Computed values

formula; symmetry; system; functional; remark; result; measured
strontium acetylide (SrC2); C2/m, No. 12; -; PBEsol; -; static dielectric constant 9.0; -
BaMgPH; P4/nmm; -; HSE06; -; formation energy -0.91 eV per atom; -
Hf2Se3; R-3, No. 148; -; MS-B86bl; -; computed band gap 0.00 eV; -
Ca2PtCuAl4; Amm2; -; PBEsol; -; "density of states within about 0.2 eV of the Fermi level 0.397 states/eV per atom; shear modulus (Hill average) 43.79 GPa; Young's modulus (Hill average) 107.4 GPa; Poisson's ratio (Hill average) 0.227; longitudinal speed of sound in a polycrystal 5.034 km/s; transverse speed of sound in a polycrystal 2.993 km/s"; -
Fe4PtPd; F-43m; spins up-up-down-down; AM05; -; "density of states within about 0.2 eV of the Fermi level 1.163 states/eV per atom; largest spin moment on one atom 2.044 μB; energy relative to the parallel start 182.3 meV per Fe atom"; -
montroydite (mercury monoxide); -; -0.8% equibiaxial strain in (010); rev-vdW-DF2; -; computed smallest direct gap 1.451 eV; -
CaIn2SiO6; Cc, No. 9; -; r²SCAN0; -; computed band gap 4.81 eV; -
BaAg2MnS4; I222; +1.5% shear strain between [001] and [100]; optB88-vdW; -; net magnetic moment 0.39 μB per atom; -
LaIrSbO6; P312, No. 149; -1.5% equibiaxial strain in (0001); PBEsol; -; "reflectance at 589 nm 18.62 %; refractive index at 589 nm 2.508; extinction coefficient at 589 nm 0.145; refractive index at 193 nm 2.419; extinction coefficient at 193 nm 1.503"; -
lead hafnium oxide (PbHfO3); Ima2, No. 46; +1.5% [001]/[010] shear strain; PBE0; -; computed band gap 3.88 eV; unstrained PbHfO3 (perovskite, Pbam): band gap = 3.4 eV (optical measurement)
AgPbSeF; P4/nmm; -; r2SCAN; -; volume 20.3 Å³ per atom; -
BiFeO3; P4mm; -1.2% uniaxial strain along [110]; B3PW91; doubtful: the step to a band edge, which was taken from another method's bands, may not hold here; computed band gap 3.53 eV; -
Y3HfZn2Al6; R3m, No. 160; -; PET-OMat-S (machine-learned potential); -; lowest optical phonon at the zone centre (negative if imaginary) 88.79 cm⁻¹; -
InGa3Te2Se2; Cm, No. 8; -; TASK; -; hole mass (harmonic mean over directions) 0.407 m_e; -
VIrCoGa; F-43m, No. 216; -; SevenNet-l3i5 (machine-learned potential); without LO-TO splitting; highest zone-center phonon frequency 167 cm⁻¹; -
Al5NAs2Sb2; Cm, No. 8; 0.5 GPa; r2SCAN; -; "reflectance at 589 nm 28.53 %; refractive index at 589 nm 3.273; extinction coefficient at 589 nm 0.244; refractive index at 193 nm 1.417; extinction coefficient at 193 nm 2.473"; -
Ca2TaIr4Si3; P-4m2, No. 115; -; HSE06; -; bulk modulus 163 GPa; -
Sr2Zn2As3; C2/m, No. 12; -; r2SCAN; -; volume 24.0 Å³ per atom; volume = 23.86 Å³/atom (173 K, diffraction)
InYAl2N4; P3m1, No. 156; +1.5% equibiaxial strain in (0001); GW (G0W0 from PBEsol); -; computed band gap 2.24 eV; -
TiCu2Al; P63/mmc, No. 194; under biaxial strain of +1.5% in the (0001) plane, other dimensions fixed; HSE06; -; computed band gap 0.00 eV; -
Hf3CdHg2Ga6; C2/m, No. 12; 3 GPa; PET-MAD-S 1.6 (machine-learned potential); -; volume 17.5 Å³ per atom; -
HgTaNi2; P4/mmm, No. 123; -; HSEsol; without LO-TO splitting; highest zone-center phonon frequency 235 cm⁻¹; -
TiCo2Sn; P4/mmm, No. 123; +0.5% equibiaxial strain in (001); PBEsol; -; lowest optical phonon at the zone centre (negative if imaginary) 136.6 cm⁻¹; -
Li2TlICl2; I-42m, No. 121; -; LDA; -; volume 24.8 Å³ per atom; -
Pt4Cd3Al; I4/mmm, No. 139; -; r2SCAN; -; computed band gap 0.00 eV; -
NiSi2P3; Cm, No. 8; Cm-type ordering; HSE06; -; computed band gap 0.00 eV; -
Rh3Ni3Cu2Al8; P4/mmm, No. 123; -; SCAN; -; computed band gap 0.00 eV; -
MgMn2Hg2Te5; Imm2, No. 44; lattice parameters set to MgCd2Hg2Te5 values; r2SCAN; -; "hole mass (harmonic mean over directions) 0.207 m_e; largest spin moment on one atom 4.449 μB"; -
NbVIr10; C2/m, No. 12; lattice parameters set to ZrNbIr10 values; PET-MAD-S 1.6 (machine-learned potential); -; bulk modulus 247 GPa; -
Ba2Au3Al4As; P-4m2, No. 115; -; r²SCAN+SOC; -; volume 22.6 Å³ per atom; -
trilithium nitride (Li3N); Pm-3m, No. 221; -; B1WC; -; "onset of strong absorption (10 per μm) 3.148 eV; reflectance at 589 nm 15.50 %; refractive index at 589 nm 2.299; extinction coefficient at 589 nm 0.000; refractive index at 193 nm 1.445; extinction coefficient at 193 nm 1.122"; Li3N (P6/mmm): refractive index = 2.12 (at 589 nm, only one index listed)
CuAuBiSn2; P3m1, No. 156; -; LDA; -; formation energy 0.00 eV per atom; -